{"formula": "ZrGe3O8", "sg": "C222, #21", "case": "+1% biaxial strain in the (001) plane", "xc": "DFT (PBE)", "longest distance from Ge to its first shell of neighbours [Å]": 2.022, "strain normal to the (001) plane [%]": -1.019}
{"formula": "ZnCd5S6", "sg": "R3, #146", "xc": "PBE0@PBE", "computed smallest direct gap [eV]": 2.963}
{"formula": "HfZrAs2P2", "sg": "Pm", "case": "+2.4% uniaxial strain along [100], other dimensions held", "xc": "PET-MAD-S 1.6 (machine-learned potential)", "energy relative to the unstrained cell [meV/atom]": 6.137, "uniaxial stress, positive in tension [GPa]": 4.489}
{"formula": "Zn2SeTe", "sg": "P3m1", "case": "at 4 GPa", "xc": "PW91", "volume [Å³/atom]": 24.7}
{"formula": "ZnCd2NiMg2", "sg": "F222, #22", "case": "+2% uniaxial strain along [100], other dimensions held", "xc": "DFT (PBEsol)", "density of states within about 0.4 eV of the Fermi level [states/eV per atom]": 0.310, "energy relative to the unstrained cell [meV/atom]": 1.573, "uniaxial stress, positive in tension [GPa]": 1.883}
{"formula": "InLiSe2", "sg": "Pna2_1, #33", "case": "-3% biaxial strain in the (010) plane", "xc": "DFT (PBEsol)", "static dielectric constant": 8.8, "lab value": "unstrained InLiSe2 (orthorhombic, Pna21): static permittivity 8.5"}
{"formula": "Ga2NAs", "sg": "P3m1, #156", "xc": "PBE+D3", "density of states within about 0.2 eV of the Fermi level [states/eV per atom]": 0.145}
{"formula": "Ti2SiV", "sg": "P4/mmm, #123", "xc": "DFT (PBEsol)", "formation energy [eV/atom]": -0.46}
{"formula": "LuBiO3", "sg": "P3m1, #156", "xc": "PBE+D3(BJ)", "hole mass (harmonic mean over directions) [m_e]": 0.543}
{"formula": "LiBiO2", "sg": "R-3m", "xc": "DFT (PBEsol)", "hole mass (harmonic mean over directions) [m_e]": 1.139, "elastic constant C11 [GPa]": 148.8, "elastic constant C12 [GPa]": 73.96, "elastic constant C13 [GPa]": 38.72, "elastic constant C33 [GPa]": 97.38}
{"formula": "PbSi2CGe2", "sg": "P3m1, #156", "xc": "PET-OMat-S (machine-learned potential)", "volume [Å³/atom]": 19.1}
{"formula": "ZnGeN2", "sg": "P3m1, #156", "xc": "revPBE", "remark": "without LO-TO splitting", "highest zone-center phonon [cm-1]": 726, "lab value": "ZnGeN2 (Pna21): highest zone-centre phonon 785.9 cm⁻¹ (single crystal, polarized micro-Raman)"}
{"formula": "ordered Ta0.2Nb0.8N", "sg": "P-6m2, #187", "case": "+0.5% biaxial strain in the (0001) plane", "xc": "DFT (PBEsol)", "density of states within about 0.2 eV of the Fermi level [states/eV per atom]": 0.109, "energy relative to the unstrained cell [meV/atom]": 1.185, "mean in-plane stress, positive in tension [GPa]": 3.826}
{"formula": "TlSc3", "sg": "Pm-3m, #221", "xc": "DFT (r2SCAN)", "lowest optical phonon at the zone centre (negative if imaginary) [cm⁻¹]": 116.9}
{"formula": "AgCd", "sg": "P-6m2, #187", "xc": "DFT (LDA)", "density of states within about 0.2 eV of the Fermi level [states/eV per atom]": 0.295, "mean Fermi velocity [10⁵ m/s]": 12.60}
{"formula": "Co3Hf3GeSi2", "sg": "P-62m, #189", "xc": "SevenNet-0 (machine-learned potential)", "elastic constant C44 [GPa]": 71.72, "Poisson's ratio (Hill average)": 0.355, "longitudinal speed of sound in a polycrystal [km/s]": 4.759, "transverse speed of sound in a polycrystal [km/s]": 2.256, "elastic Debye temperature [K]": 308.1}